[WC] Ti3 Zn1 in No. 139: volume = 16 Å³/atom
[MACE-MPA-0 (machine-learned potential)] Ge2 Se5 Sn4 Te1 in No. 156: volume = 27 Å³/atom
[PET-MAD-S 1.6 (machine-learned potential)] Ga5 Ti3 in No. 47: volume = 16 Å³/atom
[GGA-PBEsol] orthorhombic LaTaO4, -3.6% biaxial strain in the (010) plane: volume = 13 Å³/atom; vs experimental value: unstrained LaTaO4 (Cmc21): volume 13.70 Å³/atom (diffraction)
[SevenNet-l3i5 (machine-learned potential)] Cd1 Mg2 Te4 Zn1 in No. 160: volume = 34 Å³/atom
[GGA-PBEsol] As1 La2 S1 in No. 123: volume = 27 Å³/atom
[BEEF-vdW] Nb2MoZn in P4/mmm, -0.75% uniaxial strain along [110]: volume = 17 Å³/atom
[GGA-PBEsol] Cd1 Na1 Sb1 in No. 194: volume = 28 Å³/atom
[GGA-PBEsol] Pt3 Ta1 in No. 221: volume = 15 Å³/atom; vs experimental value: Pt3 Ta1 (Pmmn): volume 15.39 Å³/atom (diffraction)
[r²SCAN] Cl6 Cs2 Ga1 Tl1 in No. 225: volume = 32 Å³/atom
[r²SCAN] Hg1 S1 Se1 Te2 Zn3 in No. 6: volume = 26 Å³/atom
[r2SCAN+D4] I3 P1 Zn3 in No. 6: volume = 29 Å³/atom
[HSE] In4GaP4As in I-4m2, at 0.5 GPa: volume = 25 Å³/atom
[r²SCAN] Al1 Ga1 La1 in No. 38: volume = 25 Å³/atom
[DFT-LDA] C1 In2 N1 Ti6 in No. 225: volume = 14 Å³/atom
[r²SCAN] Ge2 O8 Si1 Sn1 in No. 71: volume = 10 Å³/atom
[optB86b-vdW] CaZn3SeTe3 in R3m, at 6 GPa: volume = 27 Å³/atom
[r²SCAN] In1 P1 Si1 in No. 160: volume = 24 Å³/atom
[SevenNet-l3i5+D3(BJ) (machine-learned potential)] Ba2CaMgC4O12 in Pm: volume = 13 Å³/atom
[PET-MAD-S 1.6 (machine-learned potential)] As4 Ga3 In2 Sb1 in No. 8: volume = 26 Å³/atom
[PET-OMat-S (machine-learned potential)] Hf1 Si1 W1 in No. 46: volume = 16 Å³/atom
[HSE12s] Al3 Ni1 Rh2 in No. 123: volume = 13 Å³/atom
[DFT-LDA] C5 Si3 in No. 38: volume = 9 Å³/atom
[PET-OMAD-S (machine-learned potential)] Bi1 In4 P3 in No. 215: volume = 28 Å³/atom
[MACE-MPA-0 (machine-learned potential)] Ge2 Ni1 Sr1 in No. 166: volume = 21 Å³/atom
[HSE] In1 Lu1 O8 V2 in No. 119: volume = 12 Å³/atom
[revTPSS] H6 Ir1 Y1 in No. 166: volume = 8 Å³/atom
[PET-OMAD-S (machine-learned potential)] Cd3Zn2S5 in I-4m2: volume = 22 Å³/atom
[r²SCAN] Al2 As2 Ga1 In1 Sb2 in No. 6, +0.75% biaxial strain in the (010) plane: volume = 28 Å³/atom
[GGA-PBEsol] As2 Ga5 N2 Sb1 in No. 160: volume = 19 Å³/atom
[GGA-PBEsol] Cl1 F3 H2 Na2 in No. 6, +4.5% biaxial strain in the (001) plane: volume = 15 Å³/atom
[GGA-PBEsol] Al1 As2 B4 P3 in No. 160, at 6 GPa: volume = 13 Å³/atom